Simulation summary

formula & space group & system & experiment & theory & result \\
\hline
Mg2IrH7 & R-3m, rhombohedral & - & - & DFT (r2SCAN) & volume 9 Å^3/atom \\
LiPd2Pb & Fm-3m & (110) surface & - & DFT (r2SCAN) & surface energy 0.8 J/m2 \\
Tl2SiSe3 & P-1, triclinic & - & - & r2SCAN+rVV10 & formation energy -0.5 eV atom⁻¹ \\
AlGeSe & P-3m1, trigonal & (0001) slab & - & band alignment in G0W0 (on r2SCAN's bands) & G0W0 ionization potential 5.20 eV; G0W0 electron affinity of the most stable surface 3.37 eV \\
SrGeO3 & Pm-3m & - & SrGeO3 (C2/c): volume 15.91 Å³/atom (293 K, diffraction) & DFT (r2SCAN) & volume 11 Å^3/atom \\
BaCuN & P4_2/mmc, tetragonal & (100) slab & - & DFT (r2SCAN) & surface energy 0.7 J/m2 \\
CoAs & P6_3/mmc, hexagonal & - & CoAs (Cmcm): volume 13.43 Å³/atom (diffraction) & DFT (r2SCAN) & volume 13 Å^3/atom \\
CuSe & P-3m1 & - & CuSe (P63/mmc): volume 19.31 Å³/atom (diffraction) & DFT-PBE & volume 21 Å^3/atom \\
BaGa2GeSe6 & P1, triclinic & - & - & r2SCAN+rVV10 & volume 27 Å^3/atom \\
BaPtP & P-6m2, hexagonal & - & - & DFT (r2SCAN) & magnetization M 0.0 μ_B/atom \\
Mg2MnSbO6 & P1, triclinic & - & - & r2SCAN+U & formation energy -2.3 eV atom⁻¹ \\
CsTaNbS4 & Cmm2, orthorhombic & - & - & DFT (r2SCAN) & calculated band gap Eg 0.0 eV \\